PSi in P-3m1, +1% (0001) biaxial strain by r²SCAN+D3(BJ) => lowest zone-center optical phonon frequency (negative if imaginary) 115.4 1/cm, average κ_L at 300 K 75.24 W/m·K, κ_L (⊥ c, 300 K) 110.2 W/m·K, c-axis lattice thermal conductivity at 300 K 5.264 W/m·K, average κ_L at 300 K (isotopically pure) 77.05 W/m·K
GaH₅K₂ in P4/mmm, at the lattice parameters of K₂AlH₅ by evGW@r²SCAN => computed lowest direct bandgap 4.435 eV
Co₂Ge₂Sr in I4/mmm by DFT-HSE06 => cell volume per atom 17.3 Å³ per atom
Mn₂PdTi₃ in P4/mmm, at the lattice parameters of Hf₃Mn₂Pd by DFT-HSE06 => electronic DOS in a window of about ±0.2 eV centered on the Fermi energy 0.186 states/eV per atom
Co₃RuY₂ in R-3m, at the lattice parameters of Sc₂RuCo₃ by WC => magnetization M 0.26 μB/atom
CaGa₂O₄ in Fd-3m by WC => E_form -2.21 eV per atom
In₃O₆Y in R3 by DFT-PBEsol => ω_max(Γ) of the simulation cell 583.6 1/cm, enthalpy of mixing ΔH_mix from the R-3c end members In₂O₃ and Y₂O₃ 14.60 meV/atom
In2Ga3AsBi4 in R3m by DFT-r2SCAN => electronic DOS in a window of about ±0.2 eV centered on the Fermi energy 0.131 states/eV per atom
Si₅Sn in I-4m2 by DFT-HSE06 (remark: doubtful: it includes the strain energy of another functional's geometry) => E_form 0.10 eV per atom
CdS₄Zn₃ in R3m, under an applied pressure of 1.5 GPa by OFR2 => computed energy gap 1.74 eV [expt.: Cd0.25Zn0.75S (alloy, P63mc): band gap 3.2 eV (film, optical absorption)]
LiClF2 in C2/m by DFT-r2SCAN => cell volume per atom 13.0 Å³ per atom
AgNbPt₂ in P4/mmm by DFT-PBEsol (remark: without LO-TO splitting) => highest phonon wavenumber at q = 0 (without LO–TO splitting) 225 1/cm